Simulation summary

When Th2Fe17H3 (space group R-3m, no. 166) is calculated with r2SCAN, the volume is 12 Å³/atom.

When Ti2Ni (Fd-3m) is measured, the volume is 15.11 Å³/atom (diffraction). We ran r2SCAN on Ti2Ni (space group I4/mcm) and found that its volume is 15 Å³/atom.

When Sc2Rh2Ga3 (space group C2/m, no. 12) is calculated with r2SCAN, the volume is 17 Å³/atom.

We ran r2SCAN on Y5Pd2Bi (space group I4/mcm) and found that its volume is 26 Å³/atom.

In the lab, Cs3Mo2O7Br (P63/mmc) shows a volume of 22.49 Å³/atom (293 K, diffraction). When Cs3Mo2O7Br (space group P63/mmc) is calculated with r2SCAN, the volume is 23 Å³/atom.

We ran r2SCAN on Mg13Al16 (space group I-43m) and found that its volume is 19 Å³/atom.

We ran r2SCAN on Ba2NiRhIn4 (space group Amm2, no. 38) and found that its volume is 26 Å³/atom.

When Sr3CuAg3 (space group C2/m, no. 12) is calculated with r2SCAN, the volume is 29 Å³/atom.

We ran r²SCAN+rVV10 on Na2PbHf2Te6 (space group C2/m) and found that its volume is 32 Å³/atom.

When NaOH·H2O (space group Pbca, no. 61) is calculated with r²SCAN+rVV10, the volume is 9 Å³/atom.

When chromium arsenate (space group Cmcm, no. 63) is calculated with r²SCAN+U, the volume is 11 Å³/atom.

We ran r2SCAN on Ta5W4Ir (space group P4/mmm, no. 123) and found that its volume is 17 Å³/atom.

We ran r2SCAN on Zr3Pd2Zn (space group P4mm, no. 99) and found that its volume is 19 Å³/atom.

When Tl2AlCr2Te6 (space group C2/m) is calculated with r²SCAN+rVV10, the volume is 30 Å³/atom.

When Sc4Ni2Zn (space group R-3m, no. 166) is calculated with r2SCAN, the volume is 18 Å³/atom.

When Sr3AlV2O9 (space group P-3m1) is calculated with r²SCAN+U, the volume is 11 Å³/atom.